Calculated properties

Calculations on monoclinic SnGe in P21/m, No. 11 with DFT-LDA yield a density of states within about 0.4 eV of the Fermi level of 0.101 states/eV per atom.
Calculations on the As(Si) defect in tetragonal Ta2Si in I4/mcm, No. 140 (1 in 8) with r²SCAN+rVV10 yield a density of states within about 0.4 eV of the Fermi level of 0.548 states/eV per atom.
With rSCAN, we obtain for LaPd2Ge2 in I4/mmm a density of states within about 0.4 eV of the Fermi level of 0.533 states/eV per atom.
With LAK, we obtain for the neutral Hf(Nb) defect in trigonal HfTaNbC3 in P3m1, No. 156 (24-atom cell) a density of states within about 0.4 eV of the Fermi level of 0.254 states/eV per atom.
Calculations on the neutral V(B) defect (next to 4 N) in trigonal B3N2P in P3m1, No. 156 (24-atom cell) with r2SCAN meta-GGA (remark: doubtful) yield a density of states within about 0.4 eV of the Fermi level of 0.107 states/eV per atom.
Calculations on the neutral Sn(Ge) defect in trigonal Si2GeSn in P3m1, No. 156 (36-atom cell) with DFT (PBEsol) yield a density of states within about 0.4 eV of the Fermi level of 0.085 states/eV per atom.
Calculations on O substituting for N in Cu3NF3 in Pm-3m (1 in 4) with DFT (PBEsol) (remark: doubtful: the average over energy may be far from the value at the Fermi level itself, and can even change the other way) yield a density of states within about 0.4 eV of the Fermi level of 0.588 states/eV per atom.
Calculations on orthorhombic TaWMo2Si8 in Pmmm, No. 47 with optB88-vdW yield a density of states within about 0.4 eV of the Fermi level of 0.227 states/eV per atom.
With DFT-LDA, we obtain for the Fe(Ti) defect in δ-TiH2 in Fm-3m, No. 225 (1 in 8) a density of states within about 0.4 eV of the Fermi level of 0.440 states/eV per atom, a spin polarisation near the Fermi level of -18.27 %, a net spin moment of the cell of 1.148 μB and a largest spin moment on one atom of 1.264 μB.
Calculations on the neutral O(i) defect in FeB-type TiSi in Pnma, No. 62 (32-atom cell) with DFT (PBEsol) yield a density of states within about 0.4 eV of the Fermi level of 0.452 states/eV per atom.
With r2SCAN meta-GGA, we obtain for Ga substituting for In in ScInZr2N4 in R3m (1 in 4) a density of states within about 0.4 eV of the Fermi level of 0.196 states/eV per atom.
With DFT (PBE), we obtain for a freestanding sheet of ZrSnS2Te2 a density of states within about 0.4 eV of the Fermi level of 0.285 states/eV per atom.
With vdW-DF-cx, we obtain for As substituting for Si (5-fold site) in LaIrSi3 in I4mm (1 in 15) a density of states within about 0.4 eV of the Fermi level of 0.322 states/eV per atom.
With DFT-LDA, we obtain for the N(S) defect in Zr2CS MAX phase (1 in 8) a density of states within about 0.4 eV of the Fermi level of 0.227 states/eV per atom.
Calculations on monoclinic PtNi3Si4 in Pm, No. 6 with r2SCAN meta-GGA yield a density of states within about 0.4 eV of the Fermi level of 0.281 states/eV per atom.
With r²SCAN+rVV10, we obtain for monoclinic CoNiCu2 in Cm, No. 8 a density of states within about 0.4 eV of the Fermi level of 0.715 states/eV per atom, a spin polarisation near the Fermi level of -58.28 % and a largest spin moment on one atom of 2.009 μB.
Calculations on the neutral V(Ti) defect in tetragonal TiCuAl2 in P4/mmm, No. 123 (32-atom cell) with DFT (PBEsol) yield a density of states within about 0.4 eV of the Fermi level of 0.483 states/eV per atom.
With LDA (VWN), we obtain for cubic Ir3In in Pm-3m, No. 221 a density of states within about 0.4 eV of the Fermi level of 1.016 states/eV per atom.
With DFT (PBEsol), we obtain for the Cl(N) defect (site 1 of 3) in rhombohedral Ti3Hf2C2N3 in R3m, No. 160 (16.7% Cl) a density of states within about 0.4 eV of the Fermi level of 0.405 states/eV per atom.
Calculations on trigonal Co2NiSi6 in P-3m1, No. 164 with DFT-LDA yield a density of states within about 0.4 eV of the Fermi level of 0.229 states/eV per atom.
With AM05, we obtain for the Ti(Hf) defect in hexagonal HfTa2NbN4 in P-6m2, No. 187 (1 in 4) a density of states within about 0.4 eV of the Fermi level of 0.256 states/eV per atom.
With DFT (PBEsol), we obtain for cubic Sc3TiN4 in Pm-3m, No. 221 a density of states within about 0.4 eV of the Fermi level of 0.161 states/eV per atom.
With r2SCAN meta-GGA, we obtain for the W(V) defect in monoclinic Nb4V2C3 in C2/m, No. 12 (12.5% W) a density of states within about 0.4 eV of the Fermi level of 0.479 states/eV per atom.
With revPBE, we obtain for the Te(As) defect in trigonal Ga3AsSb2 in P3m1, No. 156 (1 in 4) a density of states within about 0.4 eV of the Fermi level of 0.128 states/eV per atom.
Calculations on the Al(Si) defect in orthorhombic NiSi in Pmmn, No. 59 (12.5% Al) with DFT (PBE) yield a density of states within about 0.4 eV of the Fermi level of 0.220 states/eV per atom.
Calculations on the Ta(Hf) defect (site 1 of 2) in tetragonal Ca3Hf3Sn2C2 in P-4m2, No. 115 (16.7% Ta) with DFT (PBEsol) yield a density of states within about 0.4 eV of the Fermi level of 0.483 states/eV per atom.
Calculations on orthorhombic Ta6NbC7 in Immm, No. 71 with DFT (PBEsol) yield a density of states within about 0.4 eV of the Fermi level of 0.318 states/eV per atom.
With vdW-DF2, we obtain for WZrSb2Cl2 in P-6m2 a density of states within about 0.4 eV of the Fermi level of 0.440 states/eV per atom.
With r2SCAN meta-GGA, we obtain for Ga substituting for Pt (site 2 of 4) in Pt4Ni4Ge3Si5 in Pm (25% Ga) (remark: doubtful: this method may have relaxed the cell to another structure than the given one) a density of states within about 0.4 eV of the Fermi level of 0.299 states/eV per atom.
With vdW-DF2, we obtain for a neutral Ba vacancy in Ba2TiNbO6 in P4/mmm (30-atom cell) a density of states within about 0.4 eV of the Fermi level of 0.118 states/eV per atom.
In the lab, Co (cubic close-packed (fcc), nanocrystalline, Fm-3m) shows an ordered moment of 1.8 μB (film, 21.6 nm, for Co, 300 K, SQUID magnetometry). Calculations on beta-Co with DFT (PBE) yield a density of states within about 0.4 eV of the Fermi level of 1.114 states/eV per atom, a spin polarisation near the Fermi level of -65.58 % and a largest spin moment on one atom of 1.641 μB.
Calculations on the neutral Ta(Hf) defect in tetragonal Hf4TaC5 in I4/m, No. 87 (30-atom cell) with MS2 yield a density of states within about 0.4 eV of the Fermi level of 0.196 states/eV per atom.